Simulation summary

- Sr3ZnO4 [Cmmm]: DFT (PBEsol) volume per atom 15.3 Å³/atom
- fergusonite LaNbO4 [No. 15], -0.8% uniaxial strain parallel to [001]: HSE06 hybrid DFT computed bandgap 5.30 eV; vs measured: LaNbO4 (C2/c): optical gap 4.35 eV (from a fit that allows for excitons, at an unstated temperature, by diffuse reflectance, on a powder)